Q: What does r²SCAN give for Ge6 Y4 Zn5 [Cmc2<sub>1</sub>]?
A: The plasma frequency is 1.32 eV, the rms Fermi velocity is 4.07 ×10⁵ m/s, the resistivity times mean free path is 125 ×10⁻¹⁶ Ω m², the lowest plasma frequency is 0.96 eV, the highest plasma frequency is 1.57 eV and the resistivity times mean free path along best axis is 92.4 ×10⁻¹⁶ Ω m².

Q: What does r²SCAN give for the Mössbauer signal from 155Gd nuclei in Ga2 Gd2 O1 Sc2 [I4/mmm]?
A: The isomer shift against a source in SmPd3 (Gd) is 0.44 mm/s, the quadrupole coupling (Gd) is 2.75 mm/s, the field gradient Vzz (Gd) is 6.24 ×10²¹ V/m² and the field gradient's asymmetry (Gd) is 0.00.

Task: estimate the r²SCAN+rVV10 result for C8H8Cu3Na2O16 [P-1].
Answer: volume 11.1 Å³/atom
In experiments on it, the volume is 11.77 Å³/atom (293 K, diffraction).

Task: estimate the HSE result for Mn5 O8 Sn1 [C2].
Answer: theoretical band gap 1.24 eV

Task: estimate the r²SCAN+rVV10 result for Cl24 Cu1 Ga6 Sb7 Te8 [P-1].
Answer: mean Bader charge (Cu) 0.65 e, mean Bader charge (Ga) 1.64 e, mean Bader charge (Sb) 0.79 e, mean Bader charge (Te) -0.20 e and mean Bader charge (Cl) -0.60 e

Q: What does r²SCAN give for BaIn3Al [I4mm]?
A: The field gradient Vzz (Ba) is 3.06 ×10²¹ V/m², the field gradient's asymmetry (Ba) is 0.00, the quadrupole coupling size (Ba) is 17.4 MHz, the highest NQR line (Ba) is 8.72 MHz, the field gradient Vzz (Al) is -0.50 ×10²¹ V/m² and the field gradient's asymmetry (Al) is 0.00.

Q: What does r²SCAN give for Co2 Hf1 Sc1 [P4/mmm]?
A: The elastic constant (C11) is 249 GPa, the elastic constant (C12) is 72.0 GPa, the elastic constant (C13) is 68.5 GPa, the elastic constant (C33) is 238 GPa, the elastic constant (C44) is 74.3 GPa and the elastic constant (C66) is 76.3 GPa.

Task: estimate the HSE result for S4 Sc1 Tl2 Y1 [P2/m].
Answer: theoretical band gap 1.47 eV